[r²SCAN] delta′-dititanium nitride: a = 4.135 angstrom, c lattice constant = 8.863 angstrom, crystallographic density Dx = 4.811 g cm⁻³, avg. NN distance rNN = 2.052 angstrom [experiment: a = 4.14, c = 8.805 Å (diffraction); Ti2N (P42/mnm): density 4.913 g/cm³ (X-ray density)]
[PBEsol] Na₂ScInCl₆ (R3), uniaxially strained by +0.75% along [11̄00]: a = 7.119 angstrom, c lattice constant = 36.35 angstrom, crystallographic density Dx = 2.627 g cm⁻³, avg. NN distance rNN = 2.597 angstrom, min. Na–1NN distance = 2.709 angstrom, largest Na–ligand distance in the first coordination shell = 2.954 angstrom
[r²SCAN] Pt₅Zn (P4/mmm): a = 2.776 angstrom, c lattice constant = 11.62 angstrom, crystallographic density Dx = 19.30 g cm⁻³, avg. NN distance rNN = 2.719 angstrom
[HSE06+D3] n-decane (C₁₀H₂₂), at 2 gigapascals: a = 3.843 angstrom, unit cell dimension b = 4.314 angstrom, c lattice constant = 13.07 angstrom, crystallographic density Dx = 1.129 g cm⁻³, avg. NN distance rNN = 1.092 angstrom, min. H–1NN distance = 1.089 angstrom [experiment: C10H22 (P-1): a = 4.174, b = 4.724, c = 13.507 Å (150 K, on the paper's own axes)]
[r²SCAN] Ag₃AlS₄ (Fmm2): a = 7.908 angstrom, unit cell dimension b = 7.916 angstrom, c lattice constant = 11.23 angstrom, crystallographic density Dx = 4.526 g cm⁻³, avg. NN distance rNN = 2.339 angstrom
[PBEsol] FeNi9Zn2 (P4/mmm): a = 3.507 angstrom, c lattice constant = 10.51 angstrom, crystallographic density Dx = 9.184 g cm⁻³, avg. NN distance rNN = 2.461 angstrom, min. Ni–1NN distance = 2.443 angstrom, largest Ni–ligand distance in the first coordination shell = 2.509 angstrom
[r²SCAN] TiZn₂Al₅ (C2/m), +1% equibiaxial strain in (010): a = 17.10 angstrom, unit cell dimension b = 3.845 angstrom, c lattice constant = 3.934 angstrom, crystallographic density Dx = 4.051 g cm⁻³, avg. NN distance rNN = 2.650 angstrom, min. Al–1NN distance = 2.574 angstrom
[PBEsol] SrMgAl₃ (I4̄m2): a = 4.436 angstrom, c lattice constant = 11.72 angstrom, crystallographic density Dx = 2.778 g cm⁻³, avg. NN distance rNN = 2.817 angstrom